We ran r2SCAN on cubic SnCa2 (Fm-3m) (temperature: 300, doping: 20) and found that its conductivity mass with 10²⁰ electrons per cm³ at 300 K is 0.51 mₑ, its complexity factor with 10²⁰ electrons per cm³ at 300 K is 2.6, its peak power factor with electrons at 300 K for 10 fs along the best axis is 7.8 μW/(cm K²), its conductivity mass with 10²⁰ holes per cm³ at 300 K is 2.30 mₑ, its complexity factor with 10²⁰ holes per cm³ at 300 K is 3.5 and its peak power factor with holes at 300 K for 10 fs along the best axis is 27.4 μW/(cm K²).
We ran r2SCAN on TlSe-type In0.5Ga0.5Se and found that its density is 5.45 g/cm³, its energy above competing phases is 100 meV/atom, its cohesive energy is 3.16 eV/atom and its states at Fermi level is 0.02 per eV per atom.
We ran r2SCAN+rVV10 on SnHgCa (R3m) and found that its magnetic moment is 0.00 μB/atom.
Experiment gives LiNbO3 (R3c) a band gap of 3.76 eV (powder, diffuse reflectance). When ilmenite-type LiNbO3 (R-3) is calculated with HSE06, the computed band gap is 5.61 eV.
We ran r2SCAN on 3R-CuYO2 and found that its volume is 15.3 Å³/atom.
We ran r2SCAN on Mn3NiMg2O8 (C2/m) and found that its magnetic moment is 0.64 μB/atom.
When VMn2F6 (P42/mnm) is calculated with PBE, the volume is 13.2 Å³/atom.
We ran r2SCAN+rVV10 on CsNaPtP2 (Cmcm) and found that its volume is 24.9 Å³/atom.